* L12 Pt₃Sn, at 12 GPa: GGA-PBEsol volume 15 A^3/atom [lab value: Pt3Sn (Pm-3m) at ambient pressure: volume = 16.00 Å³/atom (diffraction)]
* B1 CaTe: r²SCAN volume 33 A^3/atom [lab value: volume = 31.93 Å³/atom (diffraction)]
* AgInSn (space group R3m): r²SCAN volume 23 A^3/atom
* antiperovskite La₃InN (space group Pm-3m): DFT-LDA volume 25 A^3/atom [lab value: volume = 26.96 Å³/atom (diffraction)]
* GeSi3 (space group P3m1), -1.5% uniaxial strain along [0001]: GFN1-xTB (tight binding) volume 22 A^3/atom
* tetragonal IrO₂ (space group P4₂/mnm), +2.4% biaxial strain in the (001) plane: GGA-PBEsol volume 11 A^3/atom [lab value: unstrained IrO2 (P42/mnm): volume = 10.68 Å³/atom (diffraction)]
* hexagonal Zr₂RuC (space group P6₃/mmc): MACE-MPA-0 (machine-learned potential) volume 16 A^3/atom
* wurtzite GaSb (space group P6₃mc): GGA-PBE volume 30 A^3/atom
* hexagonal ZnTe (space group P6₃/mmc): PET-OMAD-S (machine-learned potential) volume 23 A^3/atom [lab value: ZnTe (F-43m): volume = 28.22 Å³/atom (diffraction)]
* tetragonal ordered Mg₀.₅Zn₀.₅Te (space group P-4m2), +1% biaxial strain in the (001) plane: GGA-PBEsol volume 31 A^3/atom
* tetragonal rutile SnO₂, -1% biaxial strain in the (001) plane: MACE-MPA-0 (machine-learned potential) volume 12 A^3/atom [lab value: unstrained SnO2 (P42/mnm): volume = 11.92 Å³/atom (diffraction)]
* RhTe (space group P63/mmc): GGA-PBE volume 20 A^3/atom [lab value: volume = 19.51 Å³/atom (diffraction)]
* B2 TiRu, at 1.5 GPa: PET-OMat-S (machine-learned potential) volume 15 A^3/atom [lab value: TiRu (Pm-3m) at ambient pressure: volume = 14.47 Å³/atom (diffraction)]
* orthorhombic PtSi: GGA-PBEsol volume 15 A^3/atom [lab value: volume = 14.95 Å³/atom (diffraction)]
* orthorhombic TaMoN₂ (space group Pmm2): PET-OMat-S (machine-learned potential) volume 11 A^3/atom
* tetragonal KNa₂CuO₂ (space group I4mm): DFT-LDA volume 16 A^3/atom
* vacancy-ordered double perovskite Cs2WCl6 (space group Fm-3m): GGA-PBEsol volume 29 A^3/atom [lab value: volume = 29.87 Å³/atom (293 K, diffraction)]
* trigonal InAlPAs (space group P3m1): GGA-PBEsol volume 24 A^3/atom
* monoclinic B₂NP (space group Cm), -1.5% uniaxial strain along [010]: PBE+D3 volume 10 A^3/atom
* monoclinic HfS₂ (space group P2₁/c): GGA-PBEsol volume 19 A^3/atom
* trigonal TiAl (space group P-3m1): SevenNet-l3i5 (machine-learned potential) volume 17 A^3/atom
* epsilon-ZrH₂ (space group I4/mmm), -3.6% uniaxial strain along [100]: GGA-PBE volume 9 A^3/atom [lab value: unstrained ZrH2 (I4/mmm): volume = 9.09 Å³/atom (diffraction)]
* trigonal SrGaSnH (space group P3m1): PBE+D3 volume 22 A^3/atom [lab value: volume = 22.59 Å³/atom (diffraction)]
* half-Heusler TiCoSb, at 4 GPa: PET-OMAD-S (machine-learned potential) volume 16 A^3/atom
* NaMgAs (space group P4/nmm): GGA-PBEsol volume 23 A^3/atom [lab value: volume = 23.18 Å³/atom (diffraction)]
* zeta′-Au₅Sn: optB86b-vdW volume 18 A^3/atom [lab value: volume = 17.88 Å³/atom (diffraction)]
* hexagonal MoP (space group P-6m2): GGA-PBE volume 15 A^3/atom [lab value: volume = 14.35 Å³/atom (diffraction)]
* rhombohedral InBPSb (space group R3m): optB88-vdW volume 23 A^3/atom
* rock-salt HfN (space group Fm-3m): PBE+SOC volume 12 A^3/atom [lab value: volume = 11.53 Å³/atom (diffraction)]
* cubic BAs: GGA-PBEsol volume 14 A^3/atom [lab value: volume = 13.63 Å³/atom (diffraction)]
* Cu3Au-type PdCu₃, +1.6% biaxial strain in the (001) plane: GGA-PBEsol volume 12 A^3/atom [lab value: unstrained PdCu3 (Pm-3m): volume = 12.56 Å³/atom (diffraction)]
* chalcopyrite MgGeAs₂: PET-OMAD-S+D3(BJ) (machine-learned potential) volume 24 A^3/atom